r²SCAN run on trigonal Er2 O2 Se1 (P-3m1, No. 164) finished: mean atomic volume = 17 Å³ per atom [expt.: volume = 16.79 Å³/atom (diffraction)]